* Rb2Mg2SbBi in P4mm: DFT-PBE unit cell dimension a 4.964 Å, c 8.737 Å
* wurtzite AlSb: DFT-PBEsol unit cell dimension a 4.349 Å, c 7.159 Å, mass per unit volume 4.212 g/cm3, nearest-neighbor distance averaged over all atoms 2.668 Å, smallest interatomic separation 2.668 Å [experiment: AlSb (sphalerite, F-43m): density = 4.218 g/cm³]
* KCl in Pm-3m, #221, Ba incorporated on the K sublattice, 1 out of 16: DFT (LDA) unit cell dimension a 3.640 Å, mean distance between the dopant and its 8 nearest neighbours 3.150 Å, change in cell volume per atom 1.187 %
* 1T-HfS2: PBE+D3(BJ) unit cell dimension a 3.607 Å, c 5.763 Å [experiment: a = 3.63, c = 5.854 Å (1T)]
* GaB2P3 in P21, #4, Sn incorporated on the Ga sublattice, 1 out of 4: DFT-PBE unit cell dimension a 3.389 Å, unit-cell parameter b 5.639 Å, c 9.345 Å, mean distance between the dopant and its 4 nearest neighbours 2.478 Å, change in cell volume per atom 2.160 %
* WC-type NbN in P-6m2, S substituting for N, 25% S: DFT-PBEsol unit cell dimension a 3.034 Å, c 2.954 Å, mean distance between the dopant and its 6 nearest neighbours 2.348 Å, change in cell volume per atom 10.98 %
* Co, film with its surfaces parallel to the (0001) planes, approximately 14 Å thick: DFT-PBE unit cell dimension a 2.491 Å, nearest-neighbor distance averaged over all atoms 2.440 Å, distance between the outermost atomic planes 11.97 Å
* Bi2Sb2Se3Te3 in Cm: PBE+D3(BJ) unit cell dimension a 7.285 Å, unit-cell parameter b 4.206 Å, c 19.57 Å
* Zn5MgO6 in C2, #5: DFT-PBEsol unit cell dimension a 10.19 Å, unit-cell parameter b 4.559 Å, c 6.447 Å, mass per unit volume 5.226 g/cm3, nearest-neighbor distance averaged over all atoms 1.971 Å, angle between the a and c axes of the conventional cell 108.4 °
* ordered Sc0.5In0.5N in P4/mmm, #123: DFT-r2SCAN unit cell dimension a 3.238 Å, c 4.623 Å, mass per unit volume 6.432 g/cm3, nearest-neighbor distance averaged over all atoms 2.290 Å, smallest interatomic separation 2.290 Å
* ordered Cd0.5Zn0.5Te in P3m1, #156, Bi incorporated on the Cd sublattice (site 1 of 3), 1 out of 9: DFT-PBE unit cell dimension a 4.542 Å, c 22.51 Å, mean distance between the dopant and its 4 nearest neighbours 3.060 Å, change in cell volume per atom 2.165 %
* ordered MoS0.5Se1.5 in P3m1, #156, I incorporated on the Se sublattice (site 3 of 3), 1 out of 12: PBE+D3(BJ) unit cell dimension a 3.250 Å, c 12.69 Å, mean distance between the dopant and its 3 nearest neighbours 2.744 Å, change in cell volume per atom 1.411 %
* TaTiCN in R3m, #160, F incorporated on the C sublattice, 1 out of 7: DFT-r2SCAN unit cell dimension a 3.097 Å, c 15.23 Å, mean distance between the dopant and its 6 nearest neighbours 2.409 Å, change in cell volume per atom 1.377 %
* C in I41/amd, #141, substitutional B dopant, (001)-oriented, in-plane biaxial strain of -1%, 1 of 32 sites doped: DFT-PBEsol unit cell dimension a 2.490 Å, c 3.586 Å, mean distance between the dopant and its 4 nearest neighbours 1.578 Å, change in cell volume per atom 0.565 %
* PtRuRe2Si2 in Pmn21, #31: DFT-PBEsol unit cell dimension a 3.941 Å, unit-cell parameter b 5.852 Å, c 7.090 Å
* PdIrTi2Si4 in Pm, #6: DFT-PBEsol unit cell dimension a 4.692 Å, unit-cell parameter b 3.770 Å, c 6.413 Å
* Mg3As2 in C2/m, #12: DFT-PBE unit cell dimension a 7.430 Å, unit-cell parameter b 4.300 Å, c 6.763 Å, mass per unit volume 3.424 g/cm3, nearest-neighbor distance averaged over all atoms 2.685 Å, average bond length from As to its 7 closest atoms 2.778 Å [experiment: Mg3As2 (phase not stated): density = 3.148 g/cm³ (298 K, cubic)]
* NbWTi2Si4 in Pmm2, #25: DFT-r2SCAN unit cell dimension a 3.276 Å, unit-cell parameter b 7.828 Å, c 4.670 Å, mass per unit volume 6.723 g/cm3, nearest-neighbor distance averaged over all atoms 2.596 Å, average bond length from Nb to its 12 closest atoms 2.824 Å
* VZrSi in P4/nmm, #129: DFT-PBE unit cell dimension a 3.687 Å, c 7.237 Å, mass per unit volume 5.748 g/cm3, nearest-neighbor distance averaged over all atoms 2.617 Å, smallest interatomic separation 2.559 Å [experiment: a = 3.695, c = 7.212 Å (PbFCl type)]
* AlBP2 in P3m1, #156, Si incorporated on the B sublattice (site 3 of 3), 1 out of 9: DFT-r2SCAN unit cell dimension a 3.547 Å, c 17.96 Å, mean distance between the dopant and its 4 nearest neighbours 2.342 Å, change in cell volume per atom 2.382 %
* Ga2AsBi in R3m: DFT-PBEsol unit cell dimension a 4.243 Å, c 20.93 Å, mass per unit volume 6.463 g/cm3, nearest-neighbor distance averaged over all atoms 2.538 Å, smallest interatomic separation 2.466 Å
* Sn3Se2Te in Immm: DFT-r2SCAN unit cell dimension a 4.335 Å, unit-cell parameter b 6.157 Å, c 13.00 Å, mass per unit volume 6.142 g/cm3, nearest-neighbor distance averaged over all atoms 3.024 Å, smallest interatomic separation 3.008 Å
* CdGeAs2 in Amm2, Al substituting for Ge (site 2 of 2), 1 in 8: DFT-PBE unit cell dimension a 8.472 Å, unit-cell parameter b 8.328 Å, c 12.11 Å, mean distance between the dopant and its 4 nearest neighbours 2.512 Å, change in cell volume per atom -0.602 %
* ordered MoS0.25Se0.75Te in P3m1, #156: PBE+D3(BJ) unit cell dimension a 3.368 Å, c 26.30 Å
* quartz-type GeO2: DFT-PBE unit cell dimension a 5.086 Å, c 5.787 Å, mass per unit volume 4.021 g/cm3, nearest-neighbor distance averaged over all atoms 1.780 Å, smallest interatomic separation 1.780 Å [experiment: a = 4.987, c = 5.652 Å (α-quartz type, 299 K), density = 4.228 g/cm³ (α-quartz type, 298 K)]
* WRuO5 in Pmma, #51, Nb incorporated on the W sublattice, 1 out of 4: DFT-r2SCAN unit cell dimension a 6.934 Å, unit-cell parameter b 3.738 Å, c 6.221 Å, mean distance between the dopant and its 5 nearest neighbours 1.938 Å, change in cell volume per atom 0.768 %
* NiCr3Sb4 in P-3m1, #164: DFT-PBEsol unit cell dimension a 3.949 Å, c 11.09 Å, mass per unit volume 7.782 g/cm3, nearest-neighbor distance averaged over all atoms 2.654 Å, smallest interatomic separation 2.598 Å
* Pb3SnI8 in P2/m: PBE+D3(BJ) unit cell dimension a 7.522 Å, unit-cell parameter b 4.532 Å, c 14.86 Å, mass per unit volume 5.812 g/cm3, nearest-neighbor distance averaged over all atoms 3.219 Å, angle between the a and c axes of the conventional cell 98.01 °
* ordered W0.5Mo0.5Si2 in C2/m, #12: DFT-PBE unit cell dimension a 8.504 Å, unit-cell parameter b 3.224 Å, c 12.47 Å, mass per unit volume 7.961 g/cm3, nearest-neighbor distance averaged over all atoms 2.607 Å, angle between the a and c axes of the conventional cell 106.9 °
* InGaSe2 in R3m: PBE+D3(BJ) unit cell dimension a 3.897 Å, c 24.46 Å
* ordered Si1.5Ge0.5C in I-4m2, #119: DFT-PBEsol unit cell dimension a 3.255 Å, c 14.84 Å, mass per unit volume 3.820 g/cm3, nearest-neighbor distance averaged over all atoms 1.987 Å, smallest interatomic separation 1.918 Å
* MoCrCN in P3m1, #156, Sb incorporated on the Mo sublattice, 1 out of 9: DFT-PBE (remark: doubtful) unit cell dimension a 2.839 Å, c 5.477 Å, mean distance between the dopant and its 6 nearest neighbours 2.332 Å, change in cell volume per atom 2.655 %